{"formula": "rubidium hydride (RbH)", "sg": "No. 225", "case": "at the lattice parameters of CsH", "experiment": "unstrained RbH (Fm-3m): band gap = 4.91 eV (powder, optical transmission)", "xc": "GW (G0W0@PBE)", "computed energy gap [eV]": 5.29}
{"formula": "MgZn2O3", "sg": "No. 8", "experiment": "MgZn2O3 (alloy, P63mc): band gap = 3.99 eV (film, optical transmission)", "xc": "DFT (LDA)", "computed energy gap [eV]": 1.48}
{"formula": "3C-carborundum", "sg": "No. 216", "experiment": "band gap = 2.2 eV (3C, 298 K)", "xc": "PBEsol+D3", "computed energy gap [eV]": 1.23}
{"formula": "ZrSiGe", "sg": "No. 22", "xc": "DFT (LDA)", "computed energy gap [eV]": 0.00}
{"formula": "Mg2ZnO3", "sg": "No. 164", "case": "uniaxial strain ε = -2% along [0001]", "xc": "HSE06@PBE", "computed energy gap [eV]": 5.11}
{"formula": "YScAl2N4", "sg": "No. 10", "case": "(001) plane strained biaxially by -1.5%", "xc": "HSEsol", "computed energy gap [eV]": 1.55}
{"formula": "Cd5MgS3Se3", "sg": "No. 156", "xc": "DFT (r2SCAN)", "computed energy gap [eV]": 1.23}
{"formula": "Ga4AlBSb6", "sg": "No. 8", "xc": "DFT (PBEsol)", "computed energy gap [eV]": 0.00}
{"formula": "HfPtSe4", "sg": "No. 10", "xc": "hybrid DFT (HSE06)", "computed energy gap [eV]": 0.53}
{"formula": "Zn2SSe", "sg": "P3m1", "case": "+3% biaxial strain in the (0001) plane", "xc": "HSE06@PBE", "computed energy gap [eV]": 2.48}
{"formula": "Na4FeO3", "sg": "No. 9", "case": "AFM stacking of FM (001) layers", "xc": "hybrid DFT (HSE06)", "computed energy gap [eV]": 2.61}
{"formula": "Sc3YB2N6", "sg": "No. 8", "case": "(100) plane strained biaxially by -3%", "xc": "GLLB-SC", "computed energy gap [eV]": 3.81}
{"formula": "RuMoN2", "sg": "P3m1", "xc": "DFT (r2SCAN)", "computed energy gap [eV]": 0.00}
{"formula": "Cd2Sn2S3Se", "sg": "No. 8", "xc": "DFT (PBEsol)", "remark": "doubtful: the gap is so narrow that the bands may be crossed or inverted", "computed energy gap [eV]": 0.11}
{"formula": "A-type lanthanum sesquioxide", "case": "(0001) plane strained biaxially by +0.75%", "experiment": "unstrained La2O3 (P-3m1): band gap = 5.7 eV", "xc": "HSE06@PBE", "computed energy gap [eV]": 5.64}
{"formula": "Mg5HgS6", "sg": "No. 156", "xc": "PBE0@PBE", "computed energy gap [eV]": 3.06}
{"formula": "Li6NBr3", "sg": "Fm-3m", "case": "at 16 GPa", "xc": "HSE06@PBE", "computed energy gap [eV]": 3.62}
{"formula": "InAlP2", "sg": "No. 115", "experiment": "Al0.5In0.5P (alloy, F-43m): smallest direct gap = 2.61 eV (film, 6e+17 carriers per cm³, p-type cladding layer in laser structure, photoreflectance)", "xc": "GW (G0W0@PBE)", "computed energy gap [eV]": 2.03}
{"formula": "Ge4S3Se5", "sg": "No. 5", "case": "(001) in-plane biaxial strain of +2%, no out-of-plane cell relaxation", "xc": "optB88-vdW", "computed energy gap [eV]": 1.50}
{"formula": "W3NbS4Te4", "sg": "No. 156", "case": "(0001) plane strained biaxially by +1.2%", "xc": "PBE+D3(BJ)", "computed energy gap [eV]": 0.00}
{"formula": "wurtzite GaN", "sg": "P63mc", "experiment": "band gap = 3.45 eV (298 K, direct)", "xc": "PBEsol0", "computed energy gap [eV]": 3.41}
{"formula": "CaAgAs", "sg": "No. 194", "case": "at the lattice parameters of CaAuAs", "xc": "hybrid DFT (HSE06)", "computed energy gap [eV]": 0.43}
{"formula": "WTaS2Te2", "sg": "No. 156", "xc": "PBE+D3(BJ)", "computed energy gap [eV]": 0.00}
{"formula": "CuPt-ordered In2AsSb", "case": "(11-20) in-plane biaxial strain of +1.6%, no out-of-plane cell relaxation", "experiment": "InAs0.50Sb0.50 (alloy, zinc blende, F-43m): band gap = 0.11 eV (film, 5 K, magneto-infrared transmission)", "xc": "DFT (PBEsol)", "computed energy gap [eV]": 0.00}
{"formula": "KBiTe2", "sg": "No. 166", "xc": "HSE06@PBE", "computed energy gap [eV]": 1.56}
{"formula": "SnGeO4", "sg": "No. 65", "case": "uniaxial strain ε = +1.5% along [100]", "xc": "AM05", "computed energy gap [eV]": 0.24}
{"formula": "Ga2TeSe", "sg": "P63mc", "case": "+3% biaxial strain in the (0001) plane, other dimensions held", "experiment": "GaTe0.5Se0.5 (alloy, monoclinic, C2/m): band gap = 1.8 eV (nanostructure, photoluminescence)", "xc": "r2SCAN+rVV10", "computed energy gap [eV]": 0.62}
{"formula": "CdCl2", "case": "sheet, +2% uniaxial strain in its plane, at right angles to a shortest lattice vector", "xc": "hybrid DFT (HSE06)", "computed energy gap [eV]": 5.24}
{"formula": "MoSn2S3Se3", "sg": "P3m1", "xc": "DFT (PBE)", "computed energy gap [eV]": 0.00}
{"formula": "aluminium trichloride (AlCl3)", "case": "2D sheet", "xc": "HSE06@PBE", "computed energy gap [eV]": 7.00}
{"formula": "marcasite-type ruthenium diarsenide", "sg": "No. 58", "case": "uniaxial strain ε = +1.5% along [010]", "experiment": "unstrained RuAs2 (Pnnm): band gap = 0.69 eV (powder, temperature-dependent resistivity)", "xc": "HSE06+D3(BJ)-ATM", "computed energy gap [eV]": 1.09}
{"formula": "Mo2S3Se", "sg": "No. 156", "case": "uniaxial strain ε = +1% along [1-100]", "experiment": "Mo2S3Se (alloy, P63/mmc): optical gap = 1.79 eV (1 layer, photoluminescence)", "xc": "HSE06@PBE", "computed energy gap [eV]": 1.15}